Calculated properties

According to GW (G0W0 from r2SCAN), dehydroxylated pyrophyllite (Al2Si4O11) (space group P-1) has a calculated bandgap of 7.44 eV.
At the r2SCAN level, AgCdIrH6 (space group F-43m) (on the lattice of NaCdIrH6) shows a calculated bandgap of 2.82 eV.
At the PBEsol level, GaB3As3Sb (space group P3m1) shows a calculated bandgap of 0.00 eV.
At the HSE06 level, V6WSn (space group Pm-3) shows a calculated bandgap of 0.00 eV.
At the r2SCAN level, CsCd4As3 (space group P4/mmm) shows a calculated bandgap of 0.62 eV.
According to LDA, Hg4SnGe3S4 (space group P3m1) has a calculated bandgap of 0.00 eV.
According to HSE06, MgY4Se7 (space group Cm) (+3% uniaxial strain along [010]) has a calculated bandgap of 1.47 eV.
At the WC level, CaAgO2 (space group C2/m) shows a calculated bandgap of 0.00 eV.
According to LDA, Sr3Ag2Mg2P4 (space group P-3m1) (remark: doubtful: the gap is so narrow that the bands may be crossed or inverted) has a calculated bandgap of 0.14 eV.
According to HSE06, WMo2C3 (space group Cm) has a calculated bandgap of 0.00 eV.
At the AM05 level, LiHg2AlSe4 (space group I-4) (+3% biaxial strain in the (110) plane) shows a calculated bandgap of 0.75 eV.
According to HSE06+D3(BJ), Te2Se (space group R3m) (-1.2% biaxial strain in the (0001) plane) has a calculated bandgap of 0.82 eV.
According to HSE06+D3(BJ), NbOClBr2 (space group C2) (-1.6% uniaxial strain along [100]) has a calculated bandgap of 3.19 eV.
According to v2-sregTM, CSi5 (space group I-4m2) has a calculated bandgap of 0.00 eV.
According to DD-RSH-CAM, RbMgH2Cl (space group P4/mmm) has a calculated bandgap of 4.29 eV.
According to HSE06, LuTaSe4 (space group P2/c) has a calculated bandgap of 1.15 eV.
At the PBEsol level, hexagonal La2O3 (space group P-3m1) (-1.5% uniaxial strain along [11-20]) shows a calculated bandgap of 3.69 eV. Measurements on unstrained La2O3 (P-3m1) find a band gap of 6.0 eV.
According to HSE06, CdHgS2 (space group R3m) (at 4.5 GPa) has a calculated bandgap of 1.13 eV.
At the OFR2 level, Mg6Hf2ZrIn3 (space group C2/m) shows a calculated bandgap of 0.00 eV.
At the evGW@r2SCAN level, AlP (space group P42/mnm) shows a calculated bandgap of 2.95 eV. As measured, AlP (zincblende, F-43m) has a band gap of 2.45 eV (298 K, indirect).
According to HSE06, MgBi2ZrO6 (space group R-3) has a calculated bandgap of 3.79 eV.
According to HSE06, Nd2PtCu (space group Amm2) has a calculated bandgap of 0.00 eV.
According to r2SCAN-L, Ti4ZrN4 (space group I4/m) (-1.5% biaxial strain in the (001) plane) has a calculated bandgap of 0.00 eV.
At the PBEsol+D3 level, BSi2P (space group I-42d) (at 6 GPa) shows a calculated bandgap of 0.19 eV.
According to SCAN, Sn2Zn2S3Se (space group P3m1) has a calculated bandgap of 0.45 eV.
According to MS-PBEl, MgGeAs2 (space group I-42d) (at 1.5 GPa) has a calculated bandgap of 1.16 eV.
At the B3LYP level, In6WO12 (space group R-3) shows a calculated bandgap of 4.02 eV.
At the r2SCAN level, MnNiPdSe6 (space group P312) (remark: not the ground state) shows a calculated bandgap of 0.00 eV.
According to WC, Ti2Nb2N3 (space group C2/m) has a calculated bandgap of 0.00 eV.
At the HSE06 level, Au2HPS4 (space group P1) (+3% biaxial strain in the (001) plane, other dimensions held) shows a calculated bandgap of 3.21 eV.
At the HSE12s level, HgO (space group P3221) (+1.5% biaxial strain in the (11-20) plane) shows a calculated bandgap of 2.71 eV. In the lab, unstrained HgO (Pnma) shows a band gap of 1.9 eV (powder).
At the LDA level, Lu2In3Ga3N8 (space group P3m1) shows a calculated bandgap of 0.60 eV.